DFT results

DFT (PBEsol) predicts that AgCl₂F₄FrSn (space group C2) has an electron band mass of 0.62 m_e. HSEsol predicts that the (101̄1) surface plane of hexalithium uranate (Li₆UO₆) (space group R3̄m) (slab thickness = 10.3 Å) has a calculated electronic band gap of 4.1 eV. HSE06 hybrid DFT gives a film, in (100) orientation, of ordered Hf₀.₅Zr₀.₅SnS₄ (≈12 Å thick, S → Se substitution at the outermost S sites) a calculated electronic band gap of 1.1 eV. SG4 gives the (001) surface plane of CuGaMg₄ (space group C2/c) (slab thickness = 4.8 Å) a DOS within ~0.2 eV of EF of 0.410 states/eV per atom. r2SCAN meta-GGA predicts that Si substituting for P in BaNi2P2O8 (space group R-3) (1 in 8) (remark: not the ground state) has a total magnetic moment per cell of 15 μB and a maximum site-projected spin moment of 1.676 μB. HSE06 hybrid DFT gives Ir2SbAsS2 (space group P21) a mixing enthalpy with respect to P213 IrSbS and P213 IrAsS of 34.62 meV per atom. In experiments on CO2 (Pa-3), the volume is 14.82 Å³/atom (150 K, diffraction). r2SCAN meta-GGA gives CO2 (space group C2) a volume of 9 Å^3/atom. HSE06 hybrid DFT predicts that InPSr (space group P4/nmm) has a calculated electronic band gap of 0.0 eV. r2SCAN meta-GGA predicts that the (010) surface plane of As₅Ga₆P (space group Cm) (slab thickness = 6.0 Å) has a calculated electronic band gap of 0.6 eV. sX-LDA predicts that SbSc₂Te (space group P4/mmm) has a DOS within ~0.2 eV of EF of 0.372 states/eV per atom and a mean Fermi velocity ⟨vF⟩ of 7.019 10⁵ m/s. DFT (PBEsol) gives an arsenic substitutional on tin in Sn₃Y₅ (space group P6₃/mcm) (substitution level 1/12) a DOS within ~0.4 eV of EF of 0.712 states/eV per atom. DFT (PBEsol) gives the (001) surface plane of Co₂Pt (space group I4₁/amd) (slab thickness = 11.0 Å) a DOS within ~0.2 eV of EF of 1.262 states/eV per atom and a maximum site-projected spin moment of 1.986 μB.